| Formula | Symmetry | System | Theory | Remark | Result | experiment |
|---|---|---|---|---|---|---|
| cubic Au7 Ni1 | Fm-3m | Pt_Au defect (next to 10 Au and 2 Ni), 1 out of 28 | PBEsol | - | ΔE_sub 0.02 eV | - |
| InGa4NAs4 | R3m | - | PET-MAD-S 1.6 (machine-learned potential) | without LO-TO splitting | highest-frequency Γ mode without LO–TO splitting 576 cm-1 | - |
| K2CuNbSe4 | Fddd | (010) surface, 6.7 Å film | PET-OMAD-S+D3(BJ) (machine-learned potential) | - | surface formation energy 0.44 J m⁻² | - |
| TiSn3SAsSe6 | Cm | close pair | rVV10 | doubtful: the reference from which the result counts may be unsound | E_int of the pair (< 0 for attraction) -0.624 eV | - |
| Sr2CuAgZn | Cm | - | HISS | - | mean atomic volume 27.1 A^3/atom | - |
| rhombohedral In3 Te4 | R-3m | Cd_In defect (site 1 of 2), 1 out of 12 | r²SCAN+D3(BJ) | - | lattice parameter a 4.269 Å; unit-cell edge length c 41.05 Å; average distance from the dopant site to its 6 nearest neighbors 3.013 Å; relative change in mean atomic volume -0.244 % | - |
| VW4Si3 | I4/mcm | (101) surface, 10.7 Å film | r²SCAN+SOC | - | computed band gap E_g 0.00 eV | - |
| trigonal Pt5 S1 Se5 Te4 | P3m1 | P_Se defect (site 2 of 5), 1 out of 15 | rVV10 | - | ΔE_sub 0.24 eV | - |
| orthorhombic Ba3 O8 Sr1 | Fmmm | - | SevenNet-l3i5 (machine-learned potential) | - | mean atomic volume 18.0 A^3/atom | - |
| C15 NbCo2 | Fd-3m | Li_Nb defect, 1 out of 8 | OFR2 | doubtful: it includes the strain energy of another functional's geometry | ΔE_sub 0.80 eV | - |
| rhombohedral As1 Ca1 H1 Zn1 | R-3m | - | r2SCAN | - | E_f -0.81 eV/atom | - |
| chalcopyrite silver thioaluminate | I-42d | Mo_Al defect, 1 out of 10 | r²SCAN+D3(BJ)-ATM | - | M_tot per cell 1 μB; largest single-site spin moment (m_max) 0.647 μB | - |
| tetragonal Al1 Cu4 La2 Sn3 | P-4m2 | neutral V_Cu defect (site 2 of 3), 30 atoms per supercell | r²SCAN+SOC | - | average DOS within approximately ±0.4 eV of the Fermi level 0.406 states/eV per atom | - |
| BaLaBi | I4/mmm | (100) surface, 7.4 Å film | MACE-MPA-0 (machine-learned potential) | - | surface formation energy 0.49 J m⁻² | - |
| Cd1 F4 Ni1 | - | thin film exposing the (010) face, ~10 Å thick ({110} of the parent tetragonal lattice), outermost F replaced by H | PBEsol | - | average DOS within approximately ±0.2 eV of the Fermi level 0.258 states/eV per atom; spin polarization near the Fermi level -55.33 %; largest single-site spin moment (m_max) 1.643 μB | - |
| ε-Au3In | - | - | PBEsol | - | mean atomic volume 17.9 A^3/atom | volume = 17.98 Å³/atom (diffraction) |